Simulation summary

compound & symmetry & system & theory & remark & calculated smallest valence-to-conduction band gap at the same k-point [eV] & measured \\
\hline
WMoSe4 & Pmma & +1% biaxial strain in the (001) plane & GW (G0W0 from PBEsol) & - & 1.409 & unstrained WMoSe4 (alloy, P63/mmc): smallest direct gap = 1.6 eV (80 K, reflectance) \\
CuSbC2O6 & R-3 & at 1.5 GPa & PBEsol & - & 1.041 & - \\
BST 50/50 & No. 8 & biaxially strained by +1.5% in the (001) plane & PBEsol & - & 2.424 & BaSrTi2O6 (alloy, Pm-3m): smallest direct gap = 3.96 eV (film, optical transmittance) \\
cubic perovskite lithium metaniobate & - & - & PW91 & - & 2.533 & LiNbO3 (R3c): smallest direct gap = 4.0 eV (single crystal, 298 K, direct transition) \\
BaAl2HfO6 & No. 123 & - & GW (G0W0 from PBE) & - & 4.037 & - \\
SnTiS4 & No. 156 & - & HSE06 & - & 1.409 & - \\
In2Ga2PSbAs2 & C2 & at 2 GPa & HSEsol & - & 0.709 & - \\
Li2BaTa2O7 & No. 139 & -1.5% uniaxial strain parallel to [110] & PBE0@PBE & - & 4.979 & - \\
TlScF4 & No. 123 & +2% uniaxial strain parallel to [001] & PBE0 & - & 6.669 & - \\
InGaAlN3 & No. 156 & - & GW (G0W0 from PBE) & - & 1.533 & - \\
PbSrTi2O6 & No. 99 & - & r2SCAN & - & 2.863 & - \\
Y2SeTe2 & No. 187 & in the unit cell of Y2STe2 & PBEsol & - & 1.424 & - \\
KAg2AsO4 & I-42m & +3% uniaxial strain along [110] & PBE & - & 1.012 & - \\
Sr2ZnMoO6 & No. 225 & biaxially strained by -3% in the (110) plane & LAK & - & 2.657 & - \\
ordered In0.5Ga0.5As & No. 156 & biaxially strained by +1.5% in the (11-20) plane & mBJ & - & 0.388 & In0.5Ga0.5As (alloy, F-43m): band gap = 0.72 eV (polycrystal, 300 K, direct, n = 5e16 to 2.5e18 cm-3, photoconductivity) \\
Ta3VO10 & No. 6 & biaxially strained by +1% in the (001) plane & PBE0 & - & 3.715 & - \\
ScInN2 & R-3m & - & HSE06+D3(BJ) & - & 3.447 & - \\
BeLa3PS4 & P-43m & +3.6% biaxial strain in the (111) plane & PBEsol & - & 1.482 & - \\
Zr2TiS3Se3 & No. 156 & - & PBE0 & doubtful: the step to a band edge, which was taken from another method's bands, may not hold here & 1.602 & - \\
Ca5CdO6 & No. 8 & -1.5% uniaxial strain parallel to [100] & PBE0+D4 & - & 4.677 & - \\
ordered Si0.5Ge0.5 & No. 156 & biaxially strained by -0.75% in the (0001) plane & WC & - & 1.068 & - \\
GaAlN2 & P3m1 & - & r2SCAN & - & 3.382 & - \\
GaScO3 & No. 161 & in the unit cell of GaAlO3 & AM05 & - & 5.323 & - \\
4H-carborundum & - & - & LDA & - & 3.315 & SiC (3C, F-43m): smallest direct gap = 6.0 eV (298 K) \\
calcium difluoride & No. 123 & - & PBEsol & - & 5.668 & CaF2 (Fm-3m): smallest direct gap = 12.1 eV (far-UV reflectance) \\
PbZrO3 & Amm2 & - & WC & - & 2.828 & - \\
La2ScGaO6 & No. 187 & - & PBE & - & 3.153 & - \\
PbZnTe2 & P-4m2 & on the lattice of CdZnTe2 & HSE06 & - & 1.569 & - \\
MgInAlO4 & No. 74 & - & HSE06@PBE & - & 4.297 & - \\
PtSi3P2 & No. 1 & - & PBE & - & 1.156 & - \\
ordered Mg0.5Zn0.5O & No. 156 & biaxially strained by -1% in the (0001) plane & HSE06@PBE & - & 3.299 & Mg0.5Zn0.5O (alloy, P63mc): band gap = 4.5 eV (film) \\
Al2AsSb & P-4m2 & -2% biaxial strain in the (001) plane & r2SCAN & - & 1.061 & - \\